Q: What does r²SCAN give for the Hf3Si3Ta2 (10-12) surface (P63/mcm)?
A: The γ_surf is 2.4 J/m^2.

Q: What does DD-RSH-CAM with spin-orbit coupling give for F4O4Sn3 (P21/c)?
A: The calculated bandgap energy is 5.9 eV.

Task: estimate the r²SCAN+rVV10 result for CdSSe (P213).
Answer: density 5.46 g/cm3, energy above the lowest-energy combination of other phases 51 meV atom⁻¹ and E_coh 2.84 eV/atom

Q: What does HSE give for Ca3WO6 (P21/c)?
A: The calculated bandgap energy is 4.7 eV.
Experimentally, it has a band gap of 3.6 eV (powder, diffuse reflectance).

Task: estimate the r²SCAN result for Li3Cu2Al5S10 (I-42d).
Answer: separation between the STH level and the top of the valence band 0.27 eV and stabilisation energy of the self-trapped hole relative to the delocalised hole 0.10 eV

Q: What does r²SCAN give for the neutral N vacancy (VN) in Ba2CeN6Ti2Y (P21) (in the nitrogen-rich limit)?
A: The ΔEf is 4.2 eV.

Task: estimate the r²SCAN+rVV10 result for Pb6Ra3Se7Te2 (P-31m).
Answer: bulk modulus K 46 GPa

Q: What does r²SCAN+D4 give for GeSSe (C2/c)?
A: The volume per atom is 26 Å³ per atom.